First-principles data

1. SnGe4Se5 (Cm): MACE-MPA-0 (machine-learned potential) shear modulus (Hill average) 13.57 GPa, Young's modulus (Hill average) 35.68 GPa, Poisson's ratio (Hill average) 0.315, longitudinal speed of sound in a polycrystal 3.038 km/s, transverse speed of sound in a polycrystal 1.580 km/s, elastic Debye temperature 181.1 K
2. Ta₂VMoP₄ (Pm): PBEsol theoretical band gap 0.00 eV
3. SbAlO₃ (P4mm), at 2 GPa: rev-vdW-DF2 theoretical smallest direct gap 2.010 eV
4. TaTiN (P4/nmm): PBE density 10.54 g/cm³, mean distance to the nearest neighbour 2.218 Å, lattice constant a 3.078 Å, lattice constant c 8.075 Å, mean distance from the Ti site to its first shell of neighbours 2.252 Å
5. MnZn₃ (Pm-3m): WC (remark: not the ground state) volume 13.1 Å³ per atom [measured: volume 14.38 Å³/atom (diffraction)]
6. InSc₂AlO₆ (R3): PBE (remark: doubtful: it includes the strain energy of another functional's geometry) energy of formation -2.84 eV per atom
7. RuNi3 (Pmmn): PBEsol volume 11.1 Å³ per atom
8. fluorite-type Al₂Cu, +1% biaxial strain in the (111) plane, other dimensions held: WC density of states within about 0.2 eV of the Fermi level 0.285 states/eV per atom, mean Fermi velocity 11.27 10⁵ m/s
9. Fe₅Co₂PdNi₂ (P4/mmm): PBEsol density of states within about 0.2 eV of the Fermi level 1.123 states/eV per atom, spin polarisation near the Fermi level -74.07 %, largest spin moment on one atom 2.821 μB
10. CdMgO₂ (P4/nmm): r²SCAN+rVV10 density of states within about 0.2 eV of the Fermi level 0.093 states/eV per atom
11. VMo2IrO8 (Imm2), at 10 GPa: PBEsol density of states within about 0.4 eV of the Fermi level 0.336 states/eV per atom
12. InGaSSe (P-6m2), -1.5% biaxial strain in the (0001) plane: PBE+D3(BJ) theoretical band gap 0.88 eV
13. GeSiN₂O (Cm): PBEsol theoretical band gap 3.40 eV
14. cubic perovskite PbSnO₃ (Pm-3m): PBEsol lattice constant a 4.066 Å, density 9.234 g/cm³, mean distance to the nearest neighbour 2.202 Å, shortest distance from Sn to its first shell of neighbours 2.033 Å, longest distance from Sn to its first shell of neighbours 2.033 Å [measured: PbSnO3 (phase not stated): density 8.1 g/cm³]
15. W₃MoS₇Se (P3m1), +1% biaxial strain in the (0001) plane: GFN1-xTB (tight binding) volume 17.6 Å³ per atom
16. Ge₅S₄Se (I4/mmm): PET-OMat-S (machine-learned potential) volume 20.7 Å³ per atom